Computed values

| Formula | Symmetry | System | observed | Method | Remark | Result |
|---|---|---|---|---|---|---|
| cubic intermetallic ScAgZnAl | F4̄3m | on the lattice of ScCuZnAl | - | HSE06 hybrid DFT | - | density of states within about 0.2 eV of the Fermi level 0.237 states/eV per atom; mean Fermi velocity 9.839 10⁵ m/s; shear modulus (Hill average) 53.59 GPa; Young's modulus (Hill average) 142.7 GPa; elastic constant C11 174.3 GPa; elastic constant C12 123.8 GPa |
| orthorhombic zirconium tungsten carbide (ZrW₂C₂) | Immm | - | - | r2SCAN meta-GGA | - | density of states within about 0.2 eV of the Fermi level 0.454 states/eV per atom |
| ScNi6Bi | P4/mmm | - | - | DFT (PBEsol) | - | density of states within about 0.2 eV of the Fermi level 0.529 states/eV per atom |
| NaCl-type indium monotelluride | - | -1.2% uniaxial strain along [111] | - | r2SCAN-L | - | density of states within about 0.2 eV of the Fermi level 0.523 states/eV per atom; mean Fermi velocity 8.608 10⁵ m/s; energy relative to the unstrained cell 0.209 meV/atom; uniaxial stress, positive in tension -0.433 GPa |
| GePbC | I41md | - | - | HSE06 hybrid DFT | - | density of states within about 0.2 eV of the Fermi level 0.409 states/eV per atom |
| orthorhombic intermetallic Fe₂Co₂Ni₃ | Cmmm | - | - | HSE06 hybrid DFT | - | density of states within about 0.2 eV of the Fermi level 0.360 states/eV per atom; spin polarisation near the Fermi level -41.36 %; largest spin moment on one atom 3.231 μB |
| Ru4CuAl3 | R-3m | - | - | TASK | - | density of states within about 0.2 eV of the Fermi level 0.903 states/eV per atom |
| rhombohedral manganese copper carbide (Mn₂CuC) | R3̄m | - | - | mBEEF | - | density of states within about 0.2 eV of the Fermi level 0.394 states/eV per atom; mean Fermi velocity 3.365 10⁵ m/s; spin polarisation near the Fermi level -60.83 %; largest spin moment on one atom 2.919 μB |
| tetragonal zirconium tantalum niobium antimonide (ZrTaNbSb) | I4/mmm | - | - | WC | - | density of states within about 0.2 eV of the Fermi level 0.702 states/eV per atom |
| hexagonal diplatinum silicide | P6₃/mmc | - | - | DFT (PBEsol) | - | density of states within about 0.2 eV of the Fermi level 0.418 states/eV per atom |
| trigonal intermetallic Mg₆Pt₂Ag | P3̄m1 | - | - | MS2 | - | density of states within about 0.2 eV of the Fermi level 0.354 states/eV per atom |
| Cs2NaZnF6 | Fm-3m | -1% biaxial strain in the (111) plane | - | DFT-LDA | doubtful: the average over energy may be far from the value at the Fermi level itself, and can even change the other way | density of states within about 0.2 eV of the Fermi level 1.078 states/eV per atom |
| ZrIrSi | P-62m | - | - | HSE06 hybrid DFT | - | density of states within about 0.2 eV of the Fermi level 0.329 states/eV per atom |
| rhombohedral zinc silicon nitride | R3̄m | on the lattice of ZnCN2 | - | WC | - | density of states within about 0.2 eV of the Fermi level 0.156 states/eV per atom; mean Fermi velocity 3.302 10⁵ m/s |
| orthorhombic intermetallic Mn₃PtNi₂ | Cmmm | - | - | SCAN | not the ground state | density of states within about 0.2 eV of the Fermi level 0.330 states/eV per atom; spin polarisation near the Fermi level -3.47 %; largest spin moment on one atom 3.825 μB |
| LiMoPO | Pmma | +2.4% biaxial strain in the (100) plane | - | DFT (PBEsol) | - | density of states within about 0.2 eV of the Fermi level 0.648 states/eV per atom; energy relative to the unstrained cell 7.451 meV/atom; mean in-plane stress, positive in tension 3.599 GPa |
| rhombohedral hafnium gallium sulfide (HfGaS₂) | R3̄m | - | - | r2SCAN+rVV10 | - | density of states within about 0.2 eV of the Fermi level 0.414 states/eV per atom; mean Fermi velocity 5.823 10⁵ m/s |
| C2Si3 | Imma | - | - | TM | doubtful | density of states within about 0.2 eV of the Fermi level 0.184 states/eV per atom |
| tetragonal dicobalt boride | I4/mcm | +1% uniaxial strain along [110] | unstrained Co2B (tetragonal CuAl2-type, I4/mcm): ordered moment = 0.8 μB (for Co) | r2SCAN meta-GGA | - | density of states within about 0.2 eV of the Fermi level 0.591 states/eV per atom; spin polarisation near the Fermi level -66.32 %; largest spin moment on one atom 1.473 μB |
| monoclinic intermetallic Mn₂Fe₃Co₂Pt | C2/m | - | - | DFT (PBEsol) | - | density of states within about 0.2 eV of the Fermi level 0.629 states/eV per atom; spin polarisation near the Fermi level 26.70 %; largest spin moment on one atom 2.969 μB |
| PdNi2 | P-3m1 | +1.5% biaxial strain in the (0001) plane, other dimensions held | - | rSCAN | doubtful: the run may have ended in a false, metastable or unconverged electronic or spin state | density of states within about 0.2 eV of the Fermi level 1.032 states/eV per atom; mean Fermi velocity 3.040 10⁵ m/s; largest spin moment on one atom 0.001 μB |
| orthorhombic Sn₂Si₂CGe₃ | Cmm2 | - | - | HSE12s | - | density of states within about 0.2 eV of the Fermi level 0.068 states/eV per atom |
| rhombohedral hafnium copper fluoride (HfCuF₆) | R3̄ | - | - | r2SCAN meta-GGA | - | density of states within about 0.2 eV of the Fermi level 0.595 states/eV per atom; spin polarisation near the Fermi level -100 %; largest spin moment on one atom 0.812 μB |
| PtNi2In4 | R-3m | +3% uniaxial strain along [0001], other dimensions held | - | mBEEF | - | density of states within about 0.2 eV of the Fermi level 0.527 states/eV per atom |
| monoclinic Sc₅SiSeS₃ | Cm | -3.6% biaxial strain in the (010) plane | - | MS-PBEl | - | density of states within about 0.2 eV of the Fermi level 0.377 states/eV per atom |
| NbCu2Al | P63/mmc | - | - | HSE03 | - | density of states within about 0.2 eV of the Fermi level 0.231 states/eV per atom |
| tetragonal intermetallic TaNi₆Cd | P4/mmm | -3% biaxial strain in the (001) plane, other dimensions held | - | HSE06 hybrid DFT | - | density of states within about 0.2 eV of the Fermi level 0.269 states/eV per atom |
| HfPd2In | P4/mmm | -1.5% uniaxial strain along [100] | - | MS-PBEl | - | density of states within about 0.2 eV of the Fermi level 0.471 states/eV per atom; mean Fermi velocity 4.505 10⁵ m/s; energy relative to the unstrained cell 0.993 meV/atom; uniaxial stress, positive in tension -1.015 GPa |
| YbPd2Pt | P4/mmm | -0.8% biaxial strain in the (001) plane | - | r2SCAN meta-GGA | doubtful: the average over energy may be far from the value at the Fermi level itself, and can even change the other way | density of states within about 0.2 eV of the Fermi level 4.470 states/eV per atom |
| Zr5W2 | R-3m | - | - | r2SCAN+D3(BJ)-ATM+SOC | doubtful: the cells may differ in a second way, such as a distortion that only some of them made, so their differences needn't come from the stated change | density of states within about 0.2 eV of the Fermi level 1.142 states/eV per atom |
| Ir7Hg | Fm-3m | -1.5% biaxial strain in the (111) plane | - | vdW-DF-cx | - | density of states within about 0.2 eV of the Fermi level 0.997 states/eV per atom; energy relative to the unstrained cell 14.52 meV/atom; mean in-plane stress, positive in tension -11.05 GPa |
| hexagonal intermetallic BaPt₃Cu₂ | P6/mmm | - | - | r2SCAN meta-GGA | - | density of states within about 0.2 eV of the Fermi level 0.455 states/eV per atom; shear modulus (Hill average) 61.73 GPa; Young's modulus (Hill average) 161.4 GPa; elastic constant C11 220.2 GPa; elastic constant C12 96.69 GPa; elastic constant C13 96.35 GPa |